DFT results

rock salt zinc telluride (space group Fm-3m) by N12-SX -> theoretical band gap Eg 0.0 eV; vs expt.: ZnTe (cubic, F-43m): band gap 2.28 eV (300 K, direct)
Ga3Se2S (space group P3m1) by DFT (LDA) -> theoretical band gap Eg 0.8 eV
rhombohedral magnesium metagermanate (space group R3), -3.6% biaxial strain parallel to (0001), zero out-of-plane strain by DFT-HSE06 -> theoretical band gap Eg 5.4 eV; vs expt.: unstrained MgGeO3 (Pbca): optical gap 5.68 eV (polycrystal, 295 K, diffuse reflectance)
Bi2Se3 (space group P-421c) by PBEsol+D3(BJ) -> theoretical band gap Eg 0.7 eV; vs expt.: Bi2Se3 (tetradymite, R-3m): band gap 0.27 eV (298 K)
orthorhombic CoPd5 (space group Cmmm), under 2.5 GPa pressure by DFT-r2SCAN -> theoretical band gap Eg 0.0 eV
tetragonal Ti2Zr2O (space group P4/mmm), biaxial ε∥ = -0.8%, (110) plane by DFT-PBEsol -> theoretical band gap Eg 0.0 eV
tetragonal lead(IV) sulfide (space group I4/mcm) by DFT (LDA) -> theoretical band gap Eg 0.0 eV
orthorhombic ordered CsMgZn3As1.5P1.5 (space group Fmm2), Fmm2 ordered phase, 57% dissimilar pairs by WC -> theoretical band gap Eg 0.4 eV